| formula | symmetry | case | theory | remark | result | experiment |
|---|---|---|---|---|---|---|
| LiMn$_4$NaS$_8$ | F$\bar{4}$3m | -0.5% biaxial strain in the (110) plane | GGA-PBEsol | - | cell volume per atom 17.3 Å^3/atom | - |
| GaSnV$_6$ | Pm$\bar{3}$ | spins ferromagnetic | PW91 | - | density of states within about 0.2 eV of the Fermi energy 1.537 states/eV per atom; spin polarisation near the Fermi level -22.92 %; largest local magnetic moment (spin contribution) 0.219 Bohr magnetons | - |
| A15 GaMo$_3$ | - | - | GGA-PBEsol | - | E$_f$ -0.20 eV/atom | formation enthalpy -66.4 kJ/mol, or -0.172 eV/atom (powder, high-temperature direct synthesis calorimetry) |
| silver aluminum telluride (AgAlTe$_2$) | R$\bar{3}$m | on the lattice of AuAlTe2 | GGA-PBE | - | mean nearest-neighbour distance 2.876 Å; average distance from the Ag site to its 6 nearest neighbors 2.977 Å | - |
| Hg$_2$STe | R3m | +0.75% uniaxial strain along [11-20] | LDA | - | density of states within about 0.2 eV of the Fermi energy 0.073 states/eV per atom; strain energy per atom 0.156 meV/atom; uniaxial stress (tension positive) 0.303 GPa | - |
| CoFe$_9$Pd$_2$ | P4/mmm | -0.75% biaxial strain in the (001) plane | GGA-PBEsol | - | cell volume per atom 11.9 Å^3/atom | - |
| MgPbZn4S6 | R3m | - | GGA-PBEsol | - | directional harmonic mean hole mass ⟨1/m$_h$*⟩⁻¹ 1.490 m0 | - |
| NaMnOF3 | P21 | - | PBE+U | - | cell volume per atom 12.3 Å^3/atom | - |
| CoNiSi | F$\bar{4}$3m | - | MS2 | - | average Fermi velocity 2.839 10⁵ m/s | - |
| GaInS$_2$ | R3m | +1% biaxial strain in the (0001) plane | LDA | - | directional harmonic mean hole mass ⟨1/m$_h$*⟩⁻¹ 0.214 m0; strain energy per atom 1.603 meV/atom; half-trace of the in-plane stress tensor (compression negative) 1.110 GPa | - |
| zirconium nitride (ZrN) | P6$_3$/mmc | on the lattice of NbN | LAK | - | density of states within about 0.2 eV of the Fermi energy 0.320 states/eV per atom | - |
| GaAlSb2 | P3m1 | -1.5% biaxial strain in the (11-20) plane | PET-OMat-S (machine-learned potential) | - | cell volume per atom 29.6 Å^3/atom | - |
| CdPbTe$_2$ | P$\bar{4}$m2 | - | GGA-PBEsol | - | directional harmonic mean hole mass ⟨1/m$_h$*⟩⁻¹ 0.508 m0 | - |
| InGaN2 | P3m1 | +1.5% biaxial strain in the (11-20) plane | GGA-PBE | - | ε$_⊥$ (normal to the (11$\bar{2}$0) plane) -1.033 % | - |
| P$_2$PtZn | R3m | - | PET-OMat-S (machine-learned potential) | without LO-TO splitting | top zone-centre optical mode 329 cm⁻¹ | - |
| Ni4TiSiO8 | F-43m | +1.6% uniaxial strain along [001] | rigid-ion Morse (force field) | - | cell volume per atom 10.1 Å^3/atom | - |
| Cu3Au-type MnPt$_3$ | - | - | GGA-PBE | doubtful | bulk modulus 218 GPa | - |
| Al2B4N5Sb | Amm2 | - | PBE+D3(BJ) | - | m$_e$* 0.28 m0 | - |
| CInPr$_3$ | Pm$\bar{3}$m | - | GGA-PBE | - | density of states within about 0.2 eV of the Fermi energy 3.952 states/eV per atom; spin polarisation near the Fermi level 84.89 %; largest local magnetic moment (spin contribution) 1.889 Bohr magnetons | - |
| BaHf$_2$O$_6$Pb | P4/mmm | +2.25% biaxial strain in the (110) plane, other dimensions held | GGA-PBEsol | - | mean nearest-neighbour distance 2.259 Å; shortest Pb–neighbor distance in the first coordination shell 2.922 Å; distance from Pb to its farthest first-shell neighbor 2.987 Å | - |
| Bi$_3$GeSbTe$_7$ | P3m1 | - | rVV10 | - | E$_f$ -0.18 eV/atom | - |
| 1T-platinum diselenide | P$\bar{3}$m1 | - | PBE+D3(BJ) | doubtful | average Fermi velocity 4.274 10⁵ m/s | - |
| AlCo$_2$Ti | P4/mmm | -4.5% uniaxial strain along [001], other dimensions held | GGA-PBEsol | - | density of states within about 0.2 eV of the Fermi energy 0.703 states/eV per atom; average Fermi velocity 2.799 10⁵ m/s; spin polarisation near the Fermi level -0.76 %; largest local magnetic moment (spin contribution) 0.305 Bohr magnetons; uniaxial stress (tension positive) -14.99 GPa | unstrained AlCo2Ti (Fm-3m): ordered moment 0.35 μB (for Co) |
| LiScSn | F$\bar{4}$3m | - | GGA-PBEsol | - | bulk modulus 55 GPa | - |
| Cd$_5$F$_5$LiO$_3$ | R3m | +1% biaxial strain in the (0001) plane | GGA-PBEsol | - | strain energy per atom 0.923 meV/atom; half-trace of the in-plane stress tensor (compression negative) 1.061 GPa | - |
| silica (SiO$_2$) | Pna2$_1$ | - | HSE06@PBE | - | calculated E$_g$ 7.43 eV | SiO2 (amorphous, fused silica): band gap 9.0 eV (298 K) |
| zinc-blende GaN | F-43m | +1.5% uniaxial strain along [111], other dimensions held | PBE0@PBE | - | calculated lowest direct bandgap 3.496 eV | unstrained GaN (zincblende, F-43m): band gap 3.27 eV (direct) |
| Hf2NbTiO8 | P-42m | - | r²SCAN | doubtful: the run may have ended in a false, metastable or unconverged electronic or spin state | magnetic moment 0.00 μB/atom | - |
| Mg$_2$N$_4$SiSn | I$\bar{4}$ | -0.8% uniaxial strain along [001] | HSE06@PBE | - | calculated lowest direct bandgap 3.534 eV | - |
| AlFeV$_4$ | P4/mcc | - | GGA-PBE | - | magnetic moment 0.00 μB/atom | - |
| AgAlN$_4$Si$_2$ | I$\bar{4}$ | - | PBE+D3(BJ) | - | cell volume per atom 10.6 Å^3/atom | - |
| TiO2 | Fd-3m | - | LDA | - | calculated lowest direct bandgap 3.269 eV | TiO2 (anatase, I41/amd): smallest direct gap 3.98 eV (experiment quoted from earlier work) |